Computed values

formula; space group; case; method; volume [Å³ per atom]; experiment
Ta3W2V; P4/mmm; -; SevenNet-l3i5 (machine-learned potential); 17; -
SrAgLaIn; P4mm; -; PET-MAD-S 1.6 (machine-learned potential); 30; -
PF3; Ama2; -; BEEF-vdW; 19; -
Zr2TaNb5Se12; P1; -; DFT (r2SCAN); 24; -
GaN; -; under biaxial strain of -2% in the (10-10) plane; PET-OMat-S (machine-learned potential); 11; unstrained GaN (P63mc): volume = 11.52 Å³/atom (diffraction)
SrMg2ZnGa; I4mm; -; DFT (PBEsol); 24; -
In2GaAlAs4; R3m; -; DFT (PBEsol); 25; -
HgPbSe2; P-4m2; -; DFT (PBEsol); 34; -